* Cd2GeSe4 in I-4: MACE-MPA-0 (machine-learned potential) shear modulus (Hill average) 14.39 GPa, Young's modulus (Hill average) 36.98 GPa, energy relative to the Aem2 structure -59.95 meV/atom, Poisson's ratio (Hill average) 0.285, longitudinal speed of sound in a polycrystal 3.054 km/s, transverse speed of sound in a polycrystal 1.676 km/s
* Sn4SO7 in #146: DFT (PBEsol) volume 12 Å³ per atom
* Ga5Al3Bi8 in Amm2: PET-OMAD-S (machine-learned potential) formation energy 0.1 eV per atom
* FePd in R-3m: MEAM (force field) elastic Debye temperature 308.5 K
* Mg2CdGe4O7 in #160: DFT-LDA (remark: doubtful: it includes the strain energy of another functional's geometry) formation energy -1.5 eV per atom
* HfPdAgAl in P-42m: r2SCAN meta-GGA density of states within about 0.4 eV of the Fermi level 0.375 states/eV per atom
* AgInGa5 in #123, (110)-plane biaxial strain: +2.4%: HSE06 hybrid DFT density of states within about 0.2 eV of the Fermi level 0.262 states/eV per atom, mean in-plane stress, positive in tension 1.483 GPa
* HfRh3B in #221: PET-MAD-S 1.6 (machine-learned potential) volume 14 Å³ per atom
* RbLi2YCl6 in #148: SevenNet-l3i5 (machine-learned potential) bulk modulus 14 GPa
* In3AlP2Sb2 in #156, (10-10)-plane biaxial strain: +0.5%: B3PW91 (remark: doubtful) theoretical smallest direct gap 0.555 eV
* Mg4TiSnO8 in #2, (001)-plane biaxial strain: -1.5%: rigid-ion Morse (force field) volume 12 Å³ per atom
* Bi8SeS5 in C2/m: vdW-DF-C09 (remark: doubtful: it includes the strain energy of another functional's geometry) formation energy -0.4 eV per atom
* Ca2Ti2SnO8 in #12: SevenNet-0 (machine-learned potential) formation energy -2.8 eV per atom
* In2Ga3P4As in #160: PET-OMAD-S (machine-learned potential) (remark: without LO-TO splitting) highest zone-center phonon 354 cm⁻¹
* Nb6Mo in #148: GFN1-xTB (tight binding) (remark: without LO-TO splitting) highest zone-center phonon 172 cm⁻¹
* Cd4SeTe3 in #156, with the lattice vectors of Cd4STe3: SevenNet-0 (machine-learned potential) elastic constant C44 8.26 GPa, Poisson's ratio (Hill average) 0.400, longitudinal speed of sound in a polycrystal 3.031 km/s, transverse speed of sound in a polycrystal 1.237 km/s, elastic Debye temperature 128.9 K
* lithium thioantimonate(III) in #148, (0001)-plane biaxial strain: -2%: r2SCAN meta-GGA hole mass (harmonic mean over directions) 0.764 m_e, energy relative to the unstrained cell 3.783 meV/atom, mean in-plane stress, positive in tension -1.378 GPa
* orthorhombic AIS: DFT (PBEsol) median energy of the optical transitions 4.516 eV
* AuLiS in Cmcm: DFT-LDA theoretical smallest direct gap 1.698 eV
* MgV2O4 in #141: CAM-B3LYP largest spin moment on one atom 1.810 μB; vs expt.: ordered moment = 0.7 μB (for V, neutron diffraction)
* ZrSn2PtSe8 in P2/m, at 4 GPa: LAK theoretical smallest direct gap 0.645 eV
* rock-salt GaTe in Fm-3m, -0.75% uniaxial strain along [001]: vdW-DF-cx volume 26 Å³ per atom; vs expt.: unstrained GaTe (C2/m): volume = 29.94 Å³/atom (diffraction)
* PdWS2Se2 in P-3m1: vdW-DF3-opt1 volume 19 Å³ per atom
* Ti5Rh4Co in P4/mmm: DFT (PBEsol) lattice constant a 2.921 Å, lattice constant c 16.46 Å, density 8.392 g/cm³, mean distance to the nearest neighbour 2.627 Å